Calculated properties

Compound, Symmetry, System, measured, Functional, Remark, Result
K2MnGeF6, "R-3, No. 148", -, -, optPBE-vdW, -, largest spin moment on one atom 4.518 μB
wolframite-type scandium orthotantalate, -, "Ir_{Ta}, 25% Ir", -, HSE06, doubtful: two programs disagree under PBEsol, largest spin moment on one atom 0.980 μB
Li8Mn4Br15Cl, Imm2, -, -, PBEsol, -, largest spin moment on one atom 4.475 μB
PuBr3 (plutonium(III) bromide), "Cmcm, No. 63", -, -, LDA+U, -, largest spin moment on one atom 4.786 μB
KCrS2O8, "P-3, No. 147", -, -, PBEsol, -, largest spin moment on one atom 2.498 μB
VHf2SeS5, "Cm, No. 8", -, -, HSE06, -, largest spin moment on one atom 1.099 μB
orthorhombic copper metagermanate, -, "P_{O} (3-fold site), 1 in 24", -, r²SCAN+D3(BJ), not the ground state, largest spin moment on one atom 0.716 μB
(1 0 0) Li2EuGeS4 surface, "I-42m, No. 121", 13.0 Å film, -, HSE06, -, largest spin moment on one atom 6.938 μB
GdSeO3Cl, "Pnma, No. 62", -, -, rMS-RPBEl, -, largest spin moment on one atom 6.812 μB
perovskite YTiO3, -, -, "ordered moment 0.77 μB (powder, for Ti, low temperature, neutron diffraction)", r2SCAN, -, largest spin moment on one atom 0.713 μB
Tl2MnSiSe4, I-42m, "(100) surface, 7.9 Å film", -, r²SCAN+rVV10, not the ground state, largest spin moment on one atom 4.471 μB
huntite-type LaFe3B4O12, -, -, -, PBEsol+SOC, not the ground state, "largest spin moment on one atom 4.055 μB; largest orbital moment on one atom, in size 0.018 μB"
Mg4MnSTe4, I-4, "(100) surface, 9.8 Å film", -, r2SCAN, -, largest spin moment on one atom 4.382 μB
(1 1 0) Rb2OsF6 surface, "Fm-3m, No. 225", 12.2 Å film, -, HSE06, -, largest spin moment on one atom 1.237 μB
Cs2VF4, I4/mmm, "(100) surface, 4.2 Å film", -, r²SCAN+D3(BJ)-ATM, not the ground state, largest spin moment on one atom 2.378 μB
V5S8 (pentavanadium octasulfide), "C2/m, No. 12", -, "ordered moment 1.5 μB (for V, neutron diffraction)", BEEF-vdW, "doubtful: the moment doesn't fit the electron count, so bands are partly filled on this k-mesh", largest spin moment on one atom 1.709 μB